Relaxed structures from a DFT study of Gd on Si's site in HfSiO4 (I41/amd)

They can include metastable forms and reference structures, such as a clean host or a free molecule. Learned potentials proposed many of the starting structures, and made any amorphous part.

A periodic cell (GdHf16O64Si15, charge +1), relaxed in DD-RSH-CAM with forces of up to 0.13 eV/Å left:
96
Lattice="6.5812 -6.5812 5.9708 6.5812 6.5812 5.9708 -6.5812 -6.5812 5.9708" pbc="T T T"
O -1.226 -1.648 2.645
O 1.186 -1.446 2.665
Hf 3.678 1.662 3.622
Si -0.033 -1.608 3.722
O 3.254 -2.801 4.122
O 3.364 -0.381 4.128
O 0.004 -2.834 4.771
O -0.035 -0.412 4.824
Hf 0.011 -4.933 5.184
Si 3.289 -1.599 5.199
O -4.508 -4.951 5.627
O 2.084 -4.933 5.648
O 4.455 -4.915 5.59
O 4.443 1.668 5.595
O -2.073 -4.931 5.657
O 1.909 1.354 5.851
O 2.083 -1.606 6.267
O 4.483 -1.617 6.274
Hf 6.559 -1.681 6.64
Hf 6.547 4.941 6.614
Si -3.299 -4.931 6.663
Si 3.312 -4.936 6.713
Hf 0 -1.66 6.688
Si 3.339 1.624 6.748
O 6.488 -6.244 6.871
O 6.576 -3.661 6.91
O 0.075 -6.136 7.079
O 0.075 -3.736 7.078
O 6.558 0.442 7.131
O 6.567 2.845 7.131
O -3.419 -6.091 7.808
O 3.344 -6.147 7.772
O -3.414 -3.771 7.805
O 3.346 -3.736 7.785
O 3.31 0.43 7.793
O 3.261 2.848 7.756
Si 0.198 -4.936 8.136
Hf -3.309 -8.246 8.2
Hf 3.292 -8.21 8.186
Hf 3.299 -1.675 8.193
Si 6.546 1.643 8.206
Gd 7.209 -5.026 8.337
O 1.2 -8.177 8.57
O -1.223 -8.139 8.575
O -1.217 -1.747 8.561
O 1.205 -1.699 8.569
O 5.365 -1.66 8.609
O 7.782 -1.792 8.656
O -1.013 -4.938 9.211
O 1.335 -4.939 9.246
O 7.748 1.647 9.292
O 5.338 1.655 9.276
O 5.434 -4.936 9.524
Si -0.009 -8.177 9.64
Si -0.009 -1.701 9.631
Hf 3.387 -4.938 9.704
Si 6.549 -1.676 9.698
Hf 3.26 1.64 9.691
Hf 9.832 1.656 9.741
O 3.258 -9.439 10.103
O 3.298 -7.02 10.114
O 3.297 -2.856 10.121
O 9.988 -2.866 10.076
O 9.853 -0.457 10.101
O 3.271 -0.44 10.11
O 8.316 -4.825 10.481
O -0.03 -0.477 10.642
O -0.023 -9.399 10.661
O -0.006 -6.984 10.734
O -0.005 -2.894 10.729
O 6.569 -0.443 10.743
O 6.51 -2.852 10.819
Hf -0.067 -11.514 11.168
Si 3.274 -8.231 11.177
Hf 0.073 -4.944 11.215
Si 9.877 -1.67 11.162
Si 3.274 -1.645 11.183
Hf 6.314 -4.934 11.397
O 2.03 -4.939 11.631
O 4.365 -4.924 11.729
O 8.657 -1.698 12.216
O 4.474 -8.258 12.258
O 2.078 -8.204 12.261
O 2.072 -1.662 12.259
O 11.057 -1.679 12.25
O 4.466 -1.613 12.276
Hf 6.577 -1.625 12.658
Si 3.154 -4.931 12.761
O 6.438 -6.164 13.185
O 6.513 -3.724 13.165
O 3.197 -6.138 13.807
O 3.185 -3.719 13.804
Hf 3.276 -8.193 14.168
Si 6.526 -4.94 14.232
O 7.769 -4.948 15.241
O 5.31 -4.911 15.268

A periodic cell (GdHf16O64Si15, net moment 1 μB), relaxed in DD-RSH-CAM with forces of up to 0.18 eV/Å left:
96
Lattice="6.5812 -6.5812 5.9708 6.5812 6.5812 5.9708 -6.5812 -6.5812 5.9708" pbc="T T T"
O 1.229 -1.648 2.654
O -1.18 -1.458 2.654
Si 0.029 -1.617 3.722
Hf 3.181 1.644 3.753
O 3.293 -0.441 4.144
O 3.328 -2.857 4.159
O -0.016 -2.846 4.77
O 0.042 -0.441 4.836
Hf -0.012 -4.936 5.2
Si 3.309 -1.643 5.216
O -4.442 -4.905 5.575
O 4.523 -4.952 5.652
O -2.077 -4.936 5.654
O 2.083 -4.942 5.661
O 4.532 1.643 5.663
O 2.165 1.651 5.746
O 2.108 -1.67 6.29
O 4.507 -1.615 6.295
Hf 6.606 -1.674 6.628
Hf 6.62 4.926 6.592
Si -3.308 -4.935 6.714
Si 3.301 -4.93 6.687
Hf 0.003 -1.658 6.682
O 6.759 -6.283 6.792
O 6.63 -3.638 6.849
Si 3.376 1.649 6.774
O -0.053 -6.135 7.091
O -0.049 -3.74 7.087
O 6.599 0.441 7.135
O 6.593 2.84 7.134
O -3.347 -6.148 7.77
O 3.428 -6.1 7.811
O 3.387 -3.752 7.798
O -3.343 -3.734 7.785
O 3.362 0.44 7.83
O 3.373 2.864 7.826
Hf -3.297 -8.215 8.198
Hf 3.312 -8.234 8.205
Gd 6.038 -5.038 8.248
Si -0.14 -4.936 8.161
Hf 3.305 -1.626 8.202
Si 6.607 1.641 8.211
O -1.202 -8.172 8.568
O 1.227 -8.13 8.572
O 1.218 -1.75 8.556
O 5.38 -1.768 8.646
O -1.212 -1.723 8.557
O 7.793 -1.667 8.614
O 1.071 -4.942 9.229
O -1.306 -4.939 9.253
O 5.4 1.644 9.289
O 7.796 1.653 9.304
O 7.75 -4.937 9.52
Si 0.01 -8.172 9.63
Si 0.003 -1.716 9.612
Hf 3.028 -4.92 9.673
Si 6.604 -1.669 9.698
Hf 9.884 1.641 9.716
Hf 3.331 1.653 9.729
O 3.336 -9.395 10.097
O 3.213 -6.989 10.107
O 4.982 -4.852 10.124
O 3.194 -2.856 10.095
O 9.867 -2.854 10.124
O 3.314 -0.452 10.111
O 9.901 -0.443 10.126
O 0.027 -9.401 10.629
O 0.006 -0.482 10.598
O 0.002 -6.987 10.734
O 0.006 -2.899 10.723
O 6.585 -0.435 10.743
O 6.645 -2.83 10.827
Hf 0.078 -11.52 11.121
Si 3.294 -8.193 11.176
Hf -0.065 -4.949 11.204
Si 3.295 -1.665 11.174
Si 9.891 -1.648 11.191
Hf 6.715 -4.928 11.353
O 2.13 -4.924 11.601
O 4.672 -5.061 12.063
O 2.098 -8.207 12.249
O 4.496 -8.183 12.246
O 4.506 -1.688 12.236
O 2.109 -1.692 12.253
O 11.097 -1.671 12.261
O 8.7 -1.607 12.279
Hf 6.591 -1.629 12.659
Si 3.223 -4.95 12.78
O 6.708 -6.171 13.173
O 6.68 -3.708 13.167
O 3.178 -6.155 13.827
O 3.223 -3.729 13.809
Hf 3.276 -8.249 14.172
Si 6.627 -4.939 14.206
O 5.384 -4.94 15.224
O 7.845 -4.927 15.251

A periodic cell (GdHf16O64Si15, charge -1), relaxed in DD-RSH-CAM:
96
Lattice="6.5812 -6.5812 5.9708 6.5812 6.5812 5.9708 -6.5812 -6.5812 5.9708" pbc="T T T"
O 1.207 -1.629 2.652
O -1.201 -1.515 2.651
Si 0.007 -1.622 3.72
Hf 3.162 1.646 3.761
O 3.283 -0.441 4.142
O 3.319 -2.851 4.168
O -0.022 -2.853 4.769
O 0.023 -0.457 4.84
Hf -0.027 -4.936 5.207
Si 3.301 -1.637 5.217
O -4.453 -4.933 5.565
O -2.089 -4.936 5.649
O 4.518 -4.937 5.648
O 2.075 -4.936 5.656
O 2.134 1.646 5.722
O 4.529 1.645 5.669
O 2.103 -1.675 6.293
O 4.502 -1.602 6.287
Hf 6.602 -1.643 6.602
Hf 6.602 4.932 6.6
Si -3.32 -4.936 6.708
Si 3.295 -4.936 6.685
Hf 0 -1.65 6.683
O 6.708 -6.286 6.778
O 6.698 -3.588 6.782
Si 3.34 1.646 6.754
O -0.05 -6.132 7.091
O -0.05 -3.74 7.091
O 6.6 0.45 7.133
O 6.599 2.841 7.133
O -3.359 -6.147 7.766
O 3.39 -6.12 7.783
O -3.358 -3.725 7.767
O 3.387 -3.75 7.782
O 3.34 0.436 7.818
O 3.34 2.856 7.818
Hf -3.316 -8.22 8.201
Hf 3.298 -8.233 8.2
Si -0.123 -4.936 8.173
Gd 6.101 -4.941 8.208
Hf 3.297 -1.637 8.199
Si 6.594 1.645 8.212
O -1.218 -8.156 8.557
O 1.215 -8.107 8.563
O 1.214 -1.765 8.563
O 5.379 -1.771 8.624
O -1.219 -1.718 8.556
O 7.787 -1.663 8.622
O 1.083 -4.936 9.243
O -1.301 -4.936 9.254
O 5.375 1.645 9.276
O 7.761 1.646 9.328
O 7.758 -4.936 9.503
Si -0.004 -8.157 9.612
Si -0.005 -1.716 9.611
Hf 3.098 -4.935 9.694
Si 6.588 -1.668 9.691
Hf 3.304 1.646 9.711
Hf 9.855 1.645 9.714
O 5.005 -4.933 9.979
O 3.314 -9.415 10.103
O 3.209 -7.021 10.089
O 3.209 -2.849 10.088
O 9.864 -2.849 10.113
O 3.312 -0.454 10.105
O 9.9 -0.44 10.137
O 0.002 -9.393 10.591
O -0.001 -0.479 10.588
O -0.007 -6.98 10.727
O -0.006 -2.893 10.727
O 6.561 -0.437 10.74
O 6.605 -2.832 10.812
Hf 0.061 -11.517 11.092
Si 3.288 -8.204 11.172
Hf -0.044 -4.936 11.201
Si 3.288 -1.667 11.172
Si 9.882 -1.652 11.188
Hf 6.584 -4.935 11.341
O 2.193 -4.935 11.608
O 2.092 -8.188 12.242
O 4.488 -8.183 12.244
O 2.093 -1.686 12.242
O 4.489 -1.687 12.244
O 4.754 -4.938 12.295
O 11.084 -1.687 12.258
O 8.685 -1.614 12.264
Hf 6.582 -1.64 12.654
Si 3.296 -4.936 12.811
O 6.751 -6.19 13.177
O 6.751 -3.682 13.177
O 3.122 -6.154 13.857
O 3.124 -3.718 13.857
Hf 3.264 -8.233 14.171
Si 6.595 -4.936 14.174
O 5.364 -4.935 15.214
O 7.813 -4.935 15.245

A periodic cell (GdHf16O64Si15, net moment 1 μB), relaxed in DD-RSH-CAM:
96
Lattice="6.5812 -6.5812 5.9708 6.5812 6.5812 5.9708 -6.5812 -6.5812 5.9708" pbc="T T T"
O -1.209 -1.592 2.677
O 1.204 -1.59 2.665
Si 0.003 -1.63 3.735
Hf 3.272 1.617 3.821
O 3.331 -2.853 4.169
O 3.319 -0.456 4.171
O 0.005 -2.861 4.794
O 0.024 -0.497 4.875
Hf 0.004 -4.926 5.247
Si 3.324 -1.653 5.242
O -4.471 -5.009 5.591
O 4.497 -4.976 5.611
O -2.077 -4.937 5.676
O 2.093 -4.924 5.676
O 4.533 1.64 5.683
O 2.119 1.625 5.791
O 6.677 -3.341 6.305
O 2.122 -1.69 6.321
O 4.529 -1.577 6.311
Si -3.312 -4.962 6.72
Si 3.321 -4.966 6.725
Hf 0.009 -1.686 6.692
Hf 6.596 -1.381 6.742
Hf 6.582 5.05 6.699
Si 3.35 1.635 6.789
O 6.58 -6.096 6.91
O 0.01 -6.152 7.114
O 0.004 -3.755 7.13
O 6.581 0.574 7.189
O 6.582 2.951 7.165
O -3.302 -6.152 7.803
O 3.289 -6.165 7.794
O 3.469 -3.757 7.793
O -3.423 -3.739 7.773
O 3.39 0.417 7.845
O 3.353 2.847 7.851
Hf -3.313 -8.214 8.216
Hf 3.307 -8.222 8.22
Si -0.001 -4.963 8.207
Gd 6.511 -4.379 8.182
Hf 3.283 -1.668 8.214
Si 6.585 1.785 8.257
O 1.21 -8.161 8.583
O -1.218 -8.114 8.56
O 5.418 -1.781 8.607
O 7.764 -1.751 8.619
O -1.203 -1.717 8.591
O 1.218 -1.725 8.594
O -1.2 -4.954 9.282
O 1.197 -4.952 9.284
O 5.386 1.695 9.328
O 7.782 1.694 9.33
Si -0.014 -8.162 9.61
O 5.241 -5.107 9.615
O 7.89 -5.015 9.573
Si 0.005 -1.73 9.648
Si 6.588 -1.659 9.731
Hf 3.31 1.633 9.73
Hf 9.863 1.639 9.734
Hf 3.285 -4.975 9.816
O 3.251 -7.047 10.135
O 3.265 -2.871 10.127
O 9.905 -2.864 10.124
O 3.332 -0.476 10.11
O 9.846 -0.466 10.126
O 3.245 -9.443 10.154
O -0.142 -9.608 10.328
O 0.008 -0.519 10.679
O 0.012 -7.068 10.788
O 0 -2.888 10.756
O 6.57 -2.886 10.759
O 6.581 -0.443 10.759
Hf 0.009 -11.649 11.041
Si 3.274 -8.232 11.215
Hf -0.006 -4.871 11.187
Si 3.29 -1.667 11.197
Si 9.876 -1.666 11.202
Hf 6.582 -5.018 11.265
O 2.044 -4.943 11.662
O 4.461 -4.947 11.782
O 4.486 -8.256 12.281
O 2.084 -8.123 12.293
O 4.497 -1.679 12.26
O 8.662 -1.686 12.26
O 2.085 -1.641 12.266
O 11.078 -1.645 12.274
Hf 6.579 -1.659 12.674
Si 3.227 -4.942 12.771
O 6.594 -6.199 13.108
O 6.577 -3.737 13.137
O 3.193 -6.156 13.83
O 3.223 -3.726 13.827
Hf 3.311 -8.243 14.186
Si 6.581 -4.982 14.153
O 5.35 -5.067 15.187
O 7.811 -5.032 15.193

A periodic cell (GdHf16O64Si15, charge -1), relaxed in HSE06 with forces of up to 0.43 eV/Å left:
96
Lattice="6.5812 -6.5812 5.9708 6.5812 6.5812 5.9708 -6.5812 -6.5812 5.9708" pbc="T T T"
O -1.219 -1.577 2.684
O 1.219 -1.578 2.682
Si 0 -1.614 3.741
Hf 3.288 1.623 3.835
O 3.342 -2.852 4.175
O 3.329 -0.443 4.177
O 0 -2.853 4.802
O 0.004 -0.479 4.89
Hf 0 -4.905 5.245
Si 3.315 -1.645 5.249
O -4.488 -4.966 5.605
O 4.489 -4.965 5.607
O -2.077 -4.914 5.679
O 2.077 -4.911 5.68
O 4.54 1.652 5.686
O 2.111 1.645 5.82
O 2.096 -1.674 6.32
O 4.505 -1.56 6.334
O 6.585 -3.348 6.423
Si -3.316 -4.944 6.728
Si 3.317 -4.945 6.728
Hf 0.001 -1.658 6.71
Hf 6.583 -1.444 6.737
Hf 6.581 5.081 6.704
Si 3.357 1.649 6.802
O 6.582 -6.093 6.946
O 0.001 -6.121 7.087
O 0 -3.722 7.145
O 6.581 0.566 7.176
O 6.581 2.964 7.162
O 3.302 -6.15 7.8
O -3.304 -6.149 7.8
O -3.425 -3.729 7.798
O 3.432 -3.73 7.8
O 3.414 0.422 7.853
O 3.356 2.869 7.861
Hf -3.295 -8.202 8.224
Hf 3.295 -8.202 8.222
Si 0 -4.951 8.208
Gd 6.573 -4.411 8.227
Hf 3.283 -1.654 8.219
Si 6.581 1.781 8.247
O -1.226 -8.047 8.537
O 1.226 -8.049 8.537
O 5.392 -1.753 8.635
O -1.216 -1.688 8.606
O 1.218 -1.689 8.607
O 7.772 -1.75 8.637
O -1.204 -4.956 9.286
O 1.204 -4.956 9.287
O 5.378 1.7 9.33
O 7.785 1.7 9.331
Si 0 -8.234 9.584
O 5.232 -5.089 9.621
O 7.928 -5.076 9.616
Si 0 -1.692 9.674
Si 6.582 -1.65 9.738
Hf 3.296 1.645 9.738
Hf 9.868 1.645 9.739
Hf 3.291 -4.959 9.807
O -0.002 -9.713 10.068
O 3.24 -9.434 10.146
O 3.248 -7.026 10.148
O 3.249 -2.865 10.13
O 9.915 -2.864 10.13
O 3.331 -0.453 10.124
O 9.834 -0.452 10.125
O 0.001 -0.48 10.714
O 0.001 -7.124 10.79
O 0 -2.887 10.758
O 6.579 -2.885 10.771
O 6.581 -0.422 10.764
Hf 0 -11.524 11.058
Si 3.268 -8.226 11.22
Hf -0.001 -4.896 11.186
Si 3.284 -1.657 11.203
Si 9.879 -1.657 11.203
Hf 6.581 -5.002 11.282
O 2.04 -4.929 11.656
O 4.469 -4.933 11.794
O 4.488 -8.252 12.289
O 2.079 -8.142 12.307
O 4.504 -1.679 12.256
O 8.658 -1.68 12.255
O 2.081 -1.634 12.28
O 11.082 -1.634 12.281
Hf 6.582 -1.629 12.683
Si 3.223 -4.932 12.774
O 6.582 -6.171 13.113
O 6.581 -3.711 13.146
O 3.167 -6.158 13.825
O 3.223 -3.712 13.833
Hf 3.299 -8.235 14.191
Si 6.581 -4.946 14.191
O 5.316 -5.125 15.182
O 7.847 -5.124 15.183

A periodic cell (GdHf16O64Si15, charge +2, atomic moments summing to 0.8 μB), relaxed in r2SCAN with forces of up to 0.63 eV/Å left:
96
Lattice="6.5812 -6.5812 5.9708 6.5812 6.5812 5.9708 -6.5812 -6.5812 5.9708" pbc="T T T"
O -1.209 -1.663 2.632
O 1.192 -1.589 2.636
Si -0.012 -1.651 3.742
O 1.408 1.2 3.664
Hf 3.411 1.518 3.899
O 3.264 -2.924 4.133
O 3.364 -0.522 4.147
O 0.001 -2.898 4.78
O -0.106 -0.494 4.88
Hf 0.006 -4.929 5.223
Si 3.233 -1.716 5.218
O 4.455 -5.078 5.551
O -2.182 -4.933 5.6
O 2.048 -4.944 5.631
O 4.6 1.616 5.69
O 2.169 1.657 5.803
O -4.785 -4.98 6.049
O 2.024 -1.686 6.306
O 4.433 -1.587 6.285
Hf 6.467 -1.538 6.519
Si 3.288 -4.972 6.687
O 6.138 -3.569 6.737
Hf -0.023 -1.644 6.748
Hf 6.576 4.814 6.749
Si -3.304 -5.016 6.754
Si 3.409 1.637 6.797
O -0.03 -6.123 7.099
O -0.035 -3.701 7.12
O 6.622 0.449 7.09
O 6.622 2.845 7.133
O -3.178 -6.212 7.822
O 3.237 -6.169 7.789
O -3.359 -3.768 7.842
O 3.336 -3.748 7.766
O 3.424 2.863 7.845
O 3.368 0.416 7.853
O 5.869 -5.716 8.022
Hf -3.28 -8.265 8.193
Hf 3.287 -8.228 8.197
Si -0.002 -4.916 8.189
Gd 7.533 -3.961 8.222
Hf 3.264 -1.665 8.209
Si 6.617 1.615 8.208
O -1.211 -8.173 8.529
O 1.229 -8.112 8.536
O 7.769 -1.684 8.569
O 5.333 -1.59 8.588
O -1.206 -1.575 8.683
O 1.206 -1.579 8.675
O 5.422 -5.162 9.14
O -1.175 -4.898 9.303
O 1.225 -4.909 9.26
O 5.405 1.61 9.29
O 7.823 1.6 9.276
Si 0.007 -8.112 9.579
Hf 3.242 -4.963 9.662
Si 6.533 -1.613 9.664
Hf 3.348 1.63 9.664
Hf 9.871 1.607 9.66
Si 0.009 -1.538 9.78
O 3.243 -9.48 10.128
O 3.292 -7.04 10.117
O 3.284 -2.873 10.075
O 9.851 -2.912 10.106
O 9.838 -0.473 10.074
O 3.239 -0.417 10.157
O 6.63 -3.006 10.516
O 0.032 -9.347 10.584
O -0.019 -6.933 10.7
O 0.015 -2.816 10.805
O 6.58 -0.467 10.79
O -0.01 -0.371 10.953
Hf -0.104 -11.34 11.082
Si 3.262 -8.263 11.2
Hf 6.735 -5.034 11.24
Hf 0.069 -4.888 11.168
Si 3.277 -1.672 11.183
Si 9.867 -1.685 11.174
O 4.571 -4.94 11.495
O 2.124 -4.938 11.573
O 4.529 -1.71 12.211
O 8.65 -1.691 12.241
O 2.031 -8.283 12.265
O 4.475 -8.282 12.304
O 2.075 -1.67 12.292
O 11.088 -1.656 12.263
Si 3.381 -4.938 12.619
Hf 6.586 -1.626 12.661
O 6.634 -6.143 13.124
O 6.644 -3.692 13.064
O 3.343 -6.161 13.706
O 3.333 -3.742 13.721
Hf 3.35 -8.184 14.177
Si 6.644 -4.892 14.163
O 5.384 -4.899 15.197
O 7.839 -4.898 15.282

A periodic cell (GdHf16O64Si15, charge +3), relaxed in HSE06 with forces of up to 0.43 eV/Å left:
96
Lattice="6.5812 -6.5812 5.9708 6.5812 6.5812 5.9708 -6.5812 -6.5812 5.9708" pbc="T T T"
O -1.193 -1.575 2.593
O 1.197 -1.593 2.617
O 1.41 1.29 3.595
Si -0.009 -1.622 3.72
Hf 3.43 1.499 3.895
O 3.267 -2.935 4.134
O 3.372 -0.53 4.164
O -0.017 -2.87 4.765
O -0.072 -0.465 4.852
Hf -0.006 -4.921 5.233
Si 3.265 -1.737 5.227
O 4.415 -5.12 5.496
O -2.209 -4.963 5.58
O 2.024 -4.971 5.618
O 4.607 1.608 5.685
O 2.181 1.628 5.765
O -4.827 -4.957 6.112
O 2.054 -1.681 6.305
O 4.481 -1.668 6.302
Hf 6.482 -1.41 6.635
Si 3.261 -4.99 6.667
Hf -0.006 -1.649 6.706
Hf 6.584 4.799 6.733
Si -3.305 -5.037 6.752
Si 3.406 1.628 6.781
O 5.909 -3.978 6.961
O -0.03 -6.144 7.128
O -0.044 -3.715 7.107
O 6.629 0.499 7.085
O 6.618 2.857 7.119
O 3.267 -3.756 7.734
O -3.166 -6.222 7.83
O 3.267 -6.175 7.787
O 5.796 -5.194 7.837
O -3.295 -3.774 7.824
O 3.38 0.407 7.84
O 3.41 2.85 7.836
Hf -3.273 -8.279 8.2
Hf 3.283 -8.232 8.205
Si 0.004 -4.922 8.189
Gd 7.673 -3.86 8.2
Hf 3.256 -1.687 8.209
Si 6.615 1.664 8.216
O -1.199 -8.269 8.604
O 1.215 -8.234 8.624
O 5.366 -1.585 8.573
O 7.753 -1.621 8.563
O -1.189 -1.585 8.665
O 1.213 -1.591 8.65
O 5.378 -4.854 9.102
O -1.159 -4.907 9.316
O 1.229 -4.914 9.26
O 5.404 1.629 9.283
O 7.813 1.619 9.275
Hf 3.262 -4.959 9.649
Hf 3.362 1.624 9.641
Hf 9.847 1.602 9.645
Si -0.001 -8.223 9.689
Si 6.538 -1.589 9.696
Si 0.025 -1.579 9.75
O 3.259 -9.489 10.128
O 3.271 -7.051 10.12
O 3.295 -2.861 10.068
O 9.806 -2.912 10.088
O 9.833 -0.488 10.061
O 3.245 -0.421 10.147
O 6.68 -2.958 10.552
O -0.01 -6.976 10.747
O -0.031 -9.398 10.829
O 0.029 -2.831 10.788
O 6.557 -0.444 10.811
O 0.003 -0.402 10.916
Hf -0.122 -11.472 11.012
Hf 0.084 -4.887 11.138
Si 3.252 -8.273 11.203
Hf 6.736 -5.008 11.207
Si 3.292 -1.669 11.186
Si 9.851 -1.693 11.175
O 4.577 -4.941 11.485
O 2.13 -4.936 11.566
O 4.532 -1.709 12.237
O 11.09 -1.676 12.24
O 2.02 -8.326 12.291
O 4.473 -8.257 12.296
O 2.083 -1.668 12.284
O 8.653 -1.67 12.276
Si 3.386 -4.936 12.607
Hf 6.588 -1.634 12.707
O 6.656 -3.713 13.044
O 6.646 -6.154 13.095
O 3.345 -6.158 13.699
O 3.338 -3.75 13.718
Si 6.651 -4.912 14.13
Hf 3.393 -8.165 14.178
O 5.398 -4.916 15.179
O 7.82 -4.906 15.286

A periodic cell (GdHf16O64Si15, charge +2, atomic moments summing to 0.8 μB), relaxed in HSE06 with forces of up to 0.22 eV/Å left:
96
Lattice="6.5812 -6.5812 5.9708 6.5812 6.5812 5.9708 -6.5812 -6.5812 5.9708" pbc="T T T"
O -1.206 -1.668 2.627
O 1.189 -1.597 2.63
Si -0.012 -1.655 3.738
O 1.416 1.216 3.676
Hf 3.408 1.516 3.906
O 3.262 -2.92 4.13
O 3.358 -0.524 4.144
O 0.002 -2.899 4.78
O -0.095 -0.501 4.88
Hf 0.008 -4.929 5.223
Si 3.234 -1.715 5.218
O 4.452 -5.065 5.552
O -2.195 -4.931 5.598
O 2.049 -4.943 5.63
O 4.602 1.614 5.691
O 2.176 1.656 5.802
O -4.797 -4.982 6.068
O 2.029 -1.688 6.309
O 4.431 -1.591 6.287
Hf 6.467 -1.543 6.513
Si 3.285 -4.969 6.689
O 6.152 -3.554 6.73
Hf -0.02 -1.642 6.747
Hf 6.577 4.807 6.742
Si -3.313 -5.018 6.755
Si 3.412 1.637 6.798
O -0.031 -6.12 7.096
O -0.034 -3.704 7.115
O 6.625 0.449 7.088
O 6.622 2.84 7.131
O -3.178 -6.209 7.825
O 3.235 -6.166 7.791
O -3.367 -3.775 7.849
O 3.327 -3.75 7.772
O 3.427 2.859 7.848
O 3.371 0.421 7.857
O 5.86 -5.699 8.035
Hf -3.281 -8.263 8.192
Hf 3.289 -8.227 8.196
Si -0.003 -4.915 8.187
Gd 7.525 -3.965 8.22
Hf 3.267 -1.665 8.211
Si 6.619 1.612 8.207
O -1.208 -8.172 8.524
O 1.225 -8.109 8.529
O 7.764 -1.695 8.563
O 5.334 -1.581 8.587
O -1.203 -1.578 8.678
O 1.203 -1.583 8.671
O 5.408 -5.161 9.151
O -1.172 -4.898 9.303
O 1.221 -4.912 9.26
O 5.411 1.608 9.293
O 7.822 1.601 9.279
Si 0.007 -8.111 9.577
Hf 3.237 -4.965 9.667
Si 6.531 -1.621 9.663
Hf 3.351 1.631 9.659
Hf 9.874 1.609 9.659
Si 0.009 -1.542 9.778
O 3.246 -9.476 10.122
O 3.289 -7.045 10.113
O 3.282 -2.869 10.074
O 9.859 -2.906 10.102
O 9.836 -0.474 10.072
O 3.24 -0.417 10.152
O 6.627 -3.018 10.498
O 0.032 -9.341 10.583
O -0.021 -6.934 10.697
O 0.016 -2.818 10.806
O 6.586 -0.478 10.792
O -0.01 -0.377 10.949
Hf -0.103 -11.332 11.084
Si 3.264 -8.264 11.199
Hf 6.741 -5.036 11.243
Hf 0.067 -4.894 11.167
Si 3.28 -1.669 11.182
Si 9.868 -1.684 11.173
O 4.565 -4.943 11.499
O 2.124 -4.938 11.572
O 4.528 -1.708 12.213
O 8.654 -1.692 12.244
O 2.038 -8.277 12.268
O 4.475 -8.284 12.305
O 2.08 -1.672 12.293
O 11.085 -1.655 12.264
Si 3.378 -4.94 12.622
Hf 6.586 -1.624 12.666
O 6.639 -6.138 13.122
O 6.647 -3.695 13.061
O 3.343 -6.158 13.712
O 3.331 -3.745 13.725
Hf 3.353 -8.182 14.175
Si 6.646 -4.891 14.163
O 5.391 -4.893 15.202
O 7.836 -4.894 15.286

A periodic cell (GdHf16O64Si15, charge +1), relaxed in HSE06 with forces of up to 0.21 eV/Å left:
96
Lattice="6.5812 -6.5812 5.9708 6.5812 6.5812 5.9708 -6.5812 -6.5812 5.9708" pbc="T T T"
O -1.236 -1.657 2.639
O 1.195 -1.451 2.66
Hf 3.671 1.663 3.614
Si -0.035 -1.611 3.723
O 3.252 -2.808 4.113
O 3.365 -0.373 4.123
O 0.005 -2.845 4.778
O -0.042 -0.41 4.835
Hf 0.011 -4.934 5.187
Si 3.289 -1.599 5.199
O -4.52 -4.952 5.62
O -2.062 -4.93 5.649
O 2.076 -4.932 5.642
O 4.462 -4.91 5.584
O 4.454 1.671 5.583
O 1.899 1.349 5.843
O 2.073 -1.606 6.274
O 4.491 -1.62 6.282
Hf 6.559 -1.688 6.646
Hf 6.548 4.946 6.621
Si -3.299 -4.93 6.659
Si 3.312 -4.935 6.714
Hf -0.003 -1.66 6.691
Si 3.344 1.627 6.743
O 6.475 -6.244 6.884
O 6.577 -3.662 6.928
O 0.075 -6.146 7.075
O 0.076 -3.727 7.074
O 6.56 0.432 7.123
O 6.569 2.854 7.124
O 3.344 -6.155 7.779
O -3.413 -6.098 7.813
O -3.409 -3.762 7.809
O 3.346 -3.727 7.793
O 3.305 0.424 7.794
O 3.259 2.858 7.761
Si 0.203 -4.936 8.136
Hf -3.309 -8.24 8.198
Hf 3.292 -8.21 8.186
Hf 3.299 -1.675 8.193
Si 6.546 1.642 8.204
Gd 7.212 -5.031 8.338
O 1.208 -8.182 8.568
O -1.231 -8.146 8.573
O -1.225 -1.742 8.559
O 1.215 -1.695 8.566
O 5.357 -1.656 8.601
O 7.792 -1.785 8.652
O -1.018 -4.939 9.216
O 1.346 -4.939 9.256
O 7.756 1.645 9.297
O 5.329 1.654 9.279
O 5.441 -4.936 9.511
Si -0.008 -8.183 9.646
Si -0.008 -1.697 9.635
Hf 3.398 -4.937 9.7
Si 6.548 -1.675 9.699
Hf 3.257 1.641 9.694
Hf 9.833 1.657 9.741
O 3.256 -9.449 10.095
O 3.3 -7.011 10.108
O 3.298 -2.864 10.116
O 9.99 -2.873 10.072
O 3.272 -0.43 10.1
O 9.853 -0.447 10.095
O 8.298 -4.823 10.443
O -0.021 -9.414 10.676
O -0.005 -6.978 10.743
O -0.003 -2.899 10.738
O -0.029 -0.462 10.653
O 6.504 -2.857 10.828
O 6.567 -0.433 10.75
Hf -0.065 -11.516 11.178
Si 3.273 -8.232 11.177
Hf 0.067 -4.944 11.214
Si 9.876 -1.669 11.163
Si 3.274 -1.642 11.183
Hf 6.315 -4.934 11.388
O 2.024 -4.939 11.624
O 4.372 -4.925 11.713
O 8.645 -1.698 12.222
O 4.481 -8.262 12.266
O 2.069 -8.203 12.269
O 2.062 -1.659 12.265
O 11.064 -1.679 12.259
O 4.473 -1.609 12.284
Hf 6.573 -1.628 12.659
Si 3.156 -4.93 12.76
O 6.436 -6.174 13.176
O 6.514 -3.717 13.154
O 3.203 -6.148 13.811
O 3.189 -3.708 13.807
Hf 3.278 -8.197 14.167
Si 6.526 -4.94 14.229
O 7.778 -4.949 15.243
O 5.303 -4.91 15.273
